Calculated properties

Cu2MnZrF8 (space group I-4) / r²SCAN / maximum spin magnetic moment on a single atom: 4.650 Bohr magnetons
rutile-type manganese difluoride / PBEsol / maximum spin magnetic moment on a single atom: 4.101 Bohr magnetons; vs experiment: ordered moment = 5 μB (rutile, for Mn)
ZnNi3O4 (space group R-3m), under biaxial strain of +1% in the (0001) plane / PBEsol / maximum spin magnetic moment on a single atom: 1.283 Bohr magnetons / strain energy: 1.360 meV atom⁻¹ / direction-averaged in-plane stress σip (positive for tension): 2.589 GPa
MnFe2Ga3O9 (space group Cmcm) / PBE+U / maximum spin magnetic moment on a single atom: 4.200 Bohr magnetons
Hf3TiV8 (space group R3m) / PBE / maximum spin magnetic moment on a single atom: 0.010 Bohr magnetons
TiCoGe (space group P-62m), under biaxial strain of +1.5% in the (0001) plane / PBE / maximum spin magnetic moment on a single atom: 0.368 Bohr magnetons / strain energy: 3.219 meV atom⁻¹ / direction-averaged in-plane stress σip (positive for tension): 2.513 GPa
La2Mn10Ni (space group I4/mmm) / PBE / maximum spin magnetic moment on a single atom: 3.120 Bohr magnetons
BaCo2Al9 (space group P6/mmm) / PBE / maximum spin magnetic moment on a single atom: 0.000 Bohr magnetons
Li2V3WO8 (space group C2/c) / PBE+U / maximum spin magnetic moment on a single atom: 1.860 Bohr magnetons
K3MnGe2O7 (space group C2/c) / PBE+U / maximum spin magnetic moment on a single atom: 3.810 Bohr magnetons
AuCoO3 (space group Cmcm) / r²SCAN / maximum spin magnetic moment on a single atom: 2.730 Bohr magnetons
ScBi2FeO6 (space group R3) / r²SCAN / maximum spin magnetic moment on a single atom: 4.093 Bohr magnetons
LaCrTeO6 (space group P-31c), uniaxial strain ∥ [11-20]: +0.75% / r²SCAN / maximum spin magnetic moment on a single atom: 2.829 Bohr magnetons / strain energy: 0.356 meV atom⁻¹ / uniaxial stress (tension positive): 1.251 GPa
Gd2Fe14Al3 (space group R-3m) / PBE+U / maximum spin magnetic moment on a single atom: 7.060 Bohr magnetons
MnHg2Te3 (space group Cm), [010], [001] shear strain component = +4.5% / LDA / maximum spin magnetic moment on a single atom: 3.842 Bohr magnetons / strain energy: 2.252 meV atom⁻¹ / stress in shear: 0.512 GPa
manganese phosphorus trisulfide (space group C2/m), under biaxial strain of +2.4% in the (001) plane / rev-vdW-DF2 / maximum spin magnetic moment on a single atom: 4.198 Bohr magnetons / strain energy: 8.682 meV atom⁻¹ / direction-averaged in-plane stress σip (positive for tension): 2.921 GPa; vs experiment: unstrained MnPS3 (C2/m): ordered moment = 4.43 μB (for Mn, by neutron diffraction)